strontium peroxide (I4/mmm, #139), ε_[100] = +2%, uniaxial by HSE06 -> mean atomic volume 14 Å³ per atom; vs observed: unstrained SrO2 (I4/mmm): volume = 13.76 Å³/atom (diffraction)
In2Si2O7 (C2/m), -4.5% biaxial strain in the (010) plane by MACE-MPA-0 (machine-learned potential) -> mean atomic volume 12 Å³ per atom; vs observed: unstrained In2Si2O7 (C2/m): volume = 11.89 Å³/atom (300 K, diffraction)
Zn8Ag2AuCu3 (Pm, #6), at 2.5 GPa by PET-MAD-S 1.6 (machine-learned potential) (remark: doubtful: the cell's symmetry or starting geometry may have kept it from a lower structure) -> mean atomic volume 14 Å³ per atom
Lu2OS2 (P2_1/c, #14) by r2SCAN -> mean atomic volume 18 Å³ per atom
TaCs2SBr5 (I4mm, #107) by HSE06 -> mean atomic volume 37 Å³ per atom
BNH5Cl (Cmc2_1, #36) by r2SCAN+D3(BJ) -> mean atomic volume 10 Å³ per atom; vs observed: volume = 10.29 Å³/atom (150 K, diffraction)
titanium carbide (P6_3/mmc, #194) by GFN1-xTB (tight binding) -> mean atomic volume 10 Å³ per atom; vs observed: TiC (Fm-3m): volume = 10.13 Å³/atom (diffraction)
IrAsTe (Pca2_1, #29), ε_[010] = -0.75%, uniaxial by r2SCAN -> mean atomic volume 20 Å³ per atom
ordered RbTe0.75Se0.25 (Pm, #6) by PBEsol -> mean atomic volume 37 Å³ per atom
mawsonite SnFe2Cu6S8, -1.5% biaxial strain parallel to (001) by PET-OMat-S (machine-learned potential) (remark: not the ground state) -> mean atomic volume 18 Å³ per atom; vs observed: unstrained SnFe2Cu6S8 (P-4m2): volume = 18.22 Å³/atom (diffraction)
TaW7 (P4/mmm), -1% biaxial strain in the (100) plane by PET-MAD-S 1.6 (machine-learned potential) -> mean atomic volume 16 Å³ per atom
AuPtTaMg (P4/mmm, #123) by r2SCAN -> mean atomic volume 17 Å³ per atom
C3I3N3 (R-3c, #167), at 1.5 GPa by r2SCAN+D3(BJ) -> mean atomic volume 20 Å³ per atom
ZnSiP2 (Pna21) by r2SCAN -> mean atomic volume 19 Å³ per atom
Al3PtNi2 (P3m1, #156), -1% biaxial strain parallel to (10-10) by EAM (force field) -> mean atomic volume 14 Å³ per atom
ZnRu5Hf4 (P4/mmm, #123) by MACE-MPA-0 (machine-learned potential) -> mean atomic volume 16 Å³ per atom
niobium arsenide (I4_1md, #109) by r2SCAN -> mean atomic volume 18 Å³ per atom; vs observed: volume = 17.39 Å³/atom (diffraction)
perfluoropentacene (C2/m, #12) by r2SCAN+D3(BJ) -> mean atomic volume 12 Å³ per atom; vs observed: volume = 12.50 Å³/atom (diffraction)
WNbCr2N4 (P3m1, #156), +1.6% biaxial strain parallel to (0001) by r2SCAN -> mean atomic volume 11 Å³ per atom
ordered Mg0.5Zn0.5O (Pmn2_1, #31) by r2SCAN -> mean atomic volume 12 Å³ per atom
C6N6Te3 (P2_1/m, #11) by rVV10 -> mean atomic volume 17 Å³ per atom
divanadium carbide (Pnma, #62) by r2SCAN -> mean atomic volume 11 Å³ per atom; vs observed: V2C (Pbcn): volume = 10.99 Å³/atom (diffraction)
Co3Pd2Ni (Imma) by PBEsol (remark: doubtful: it relaxed to a cell whose proportions differ from the given one's by over 8%) -> mean atomic volume 12 Å³ per atom
Ni5O8 (F-43m, #216) by PBEsol -> mean atomic volume 10 Å³ per atom